Mg2ZnO3 (P-3m1), -1% uniaxial strain along [0001] / PBEsol / unit cell dimension a: 3.003 Å / unit cell dimension c: 7.235 Å / mass density: 4.760 g/cc / mean nearest-neighbor separation: 2.102 Å / shortest center-to-vertex distance in the O coordination polyhedron: 2.093 Å / distance from O to its farthest first-shell neighbor: 2.133 Å
tellurium-I / LDA / unit cell dimension a: 4.280 Å / unit cell dimension c: 5.943 Å / mass density: 6.743 g/cc / mean nearest-neighbor separation: 2.911 Å [experimental value: a = 4.457, c = 5.927 Å (A8, hexagonal, 298 K), density 6.24 g/cm³ (hexagonal (trigonal symmetry), 298 K)]
cadmium zirconate (CdZrO$_3$) (R3c, rhombohedral), -1.5% [1$\bar{1}$00] uniaxial strain / PBEsol / unit cell dimension a: 5.494 Å / unit cell dimension c: 14.57 Å / mass density: 6.517 g/cc / mean nearest-neighbor separation: 2.082 Å / shortest center-to-vertex distance in the Cd coordination polyhedron: 2.210 Å / distance from Cd to its farthest first-shell neighbor: 2.515 Å
Pb$_3$ZrTi$_2$O$_9$ (Pmm2, orthorhombic), +0.8% (001) biaxial strain / PBE / unit cell dimension a: 3.978 Å / lattice parameter b: 11.85 Å / mass density: 7.372 g/cc / mean nearest-neighbor separation: 2.024 Å / shortest center-to-vertex distance in the O coordination polyhedron: 1.743 Å / distance from O to its farthest first-shell neighbor: 2.135 Å
CdNaO$_2$ (P4/mmm, tetragonal) / PBEsol / unit cell dimension a: 3.286 Å / unit cell dimension c: 4.485 Å / mass density: 5.738 g/cc / mean nearest-neighbor separation: 2.243 Å
MgZnSn$_2$O$_6$ (R3, rhombohedral), +3.6% (0001) biaxial strain / PBEsol / unit cell dimension a: 5.484 Å / unit cell dimension c: 13.70 Å / mass density: 5.905 g/cc / mean nearest-neighbor separation: 2.074 Å / shortest center-to-vertex distance in the Mg coordination polyhedron: 2.101 Å / distance from Mg to its farthest first-shell neighbor: 2.236 Å
TiTaAlC (P$\bar{3}$m1, trigonal) / PBEsol / unit cell dimension a: 3.056 Å / unit cell dimension c: 13.76 Å / mass density: 7.994 g/cc / mean nearest-neighbor separation: 2.310 Å
HfSiS (P4/nmm, tetragonal) / PBEsol / unit cell dimension a: 3.502 Å / unit cell dimension c: 7.919 Å / mass density: 8.163 g/cc / mean nearest-neighbor separation: 2.578 Å [experimental value: a = 3.52, c = 8 Å (tetragonal PbFCl type)]